Computed values

formula & symmetry & case & theory & remark & result & measured \\
\hline
rhombohedral Au$_{5}$Ag$_{2}$ & R-3m & (0001) in-plane biaxial strain of +1.5%, no out-of-plane cell relaxation & PBEsol & - & density of states within about 0.2 eV of the Fermi level 0.296 states/eV per atom & - \\
monoclinic ordered Ge$_{0.75}$Si$_{0.25}$O$_{2}$ & P2/m & +2% biaxial strain parallel to (100) & PBE & - & hole mass (harmonic mean over directions) 1.634 m_e; energy relative to the unstrained cell 9.364 meV/atom; mean in-plane stress, positive in tension 8.185 GPa & - \\
rhombohedral Ca$_{3}$BN$_{2}$Br$_{3}$ & R32 & +2% biaxial strain parallel to (0001) & r²SCAN & - & calculated smallest direct gap 3.741 eV & - \\
tetragonal CdSnSeTe & P4/mmm & - & vdW-DF-cx & - & calculated band gap 0.00 eV & - \\
rhombohedral ordered Cd$_{0.25}$Zn$_{0.75}$Se & R3m & - & TPSS & doubtful: it includes the strain energy of another functional's geometry & formation energy -0.64 eV per atom & - \\
cubic RbAgF$_{3}$ & Pm-3m & - & PBEsol & - & volume 16.3 Å³ per atom & RbAgF3 (I4/mcm): volume = 16.94 Å³/atom (diffraction) \\
monoclinic TiCl$_{4}$ & P2/c & -2.4% biaxial strain parallel to (001) & PET-MAD-S 1.6+D3(BJ) (machine-learned potential) & - & energy relative to the unstrained cell 2.603 meV/atom; mean in-plane stress, positive in tension -0.730 GPa & - \\
rhombohedral Ni$_{3}$B & R-3c & - & PW91 & - & formation energy -0.12 eV per atom & Ni3B (orthorhombic, Pnma): formation enthalpy = -88.9 kJ/mol (298 K) \\
trigonal WPtSe$_{4}$ & P3m1 & - & r²SCAN & doubtful: it includes the strain energy of another functional's geometry & formation energy -0.33 eV per atom & - \\
NbSe$_{2}$ & - & atomically thin sheet & PBEsol & - & lattice constant a 3.418 Å; mean distance to the nearest neighbour 2.586 Å; height between the outermost atoms 3.342 Å & - \\
tetragonal CaMnSe$_{3}$ & I4/m & +1.5% biaxial strain parallel to (110) & SevenNet-l3i5 (machine-learned potential) & not the ground state; doubtful & energy relative to the unstrained cell 3.057 meV/atom; mean in-plane stress, positive in tension 1.397 GPa & - \\
rhombohedral NbRu & R-3m & - & PBEsol & - & volume 15.4 Å³ per atom & NbRu (P4/mmm): volume = 15.88 Å³/atom (diffraction) \\
trigonal ordered Ge$_{0.75}$Si$_{0.25}$ & P-3m1 & uniaxial [0001] strain of +1.6%, laterally clamped & PET-OMAD-S (machine-learned potential) & without LO-TO splitting & highest zone-center phonon 382 cm⁻¹ & - \\
Zn4GeSiO8 & I-4 & +1.5% uniaxial strain along [001], other dimensions held & rigid-ion Morse (force field) & - & energy relative to the unstrained cell 1.593 meV/atom; uniaxial stress, positive in tension 2.885 GPa & - \\
monoclinic ordered Ge$_{1.5}$Si$_{1.5}$N$_{4}$ & C2 & - & PBEsol & - & calculated band gap 2.94 eV & - \\
cubic InPt$_{2}$ & Fd-3m & - & PET-OMAD-S (machine-learned potential) & - & lowest optical phonon at the zone centre (negative if imaginary) -88.90 cm⁻¹ & - \\